| crystal | space group | experimental value | method | net magnetization [Bohr magnetons per atom] |
|---|---|---|---|---|
| hexagonal Co$_{12}$Si$_7$Y$_2$ | #174 | - | r2SCAN | 0.18 |
| Mn4Co8GeSi3 | R-3m | - | r2SCAN | 1.25 |
| monoclinic BiCrI$_6$Rb | #5 | - | r2SCAN+U+rVV10 | 0.00 |
| rhombohedral Se$_2$Y$_3$ | #166 | - | r2SCAN+rVV10 | 0.21 |
| rhombohedral FeMg$_2$O$_6$Sb | #146 | - | r2SCAN+U | 0.00 |
| triclinic MgMn$_{12}$O$_{24}$Zn$_6$ | #1 | - | r2SCAN+U | 0.00 |
| monoclinic AgBa$_3$Ga | #12 | - | r2SCAN | 0.04 |
| tetragonal EuGe$_3$Ni | #107 | saturation moment per atom = 1.4 μB (BaNiSn3-type tetragonal, single crystal, in a saturating field, 1.8 K, single-crystal magnetisation) | r2SCAN | 0.00 |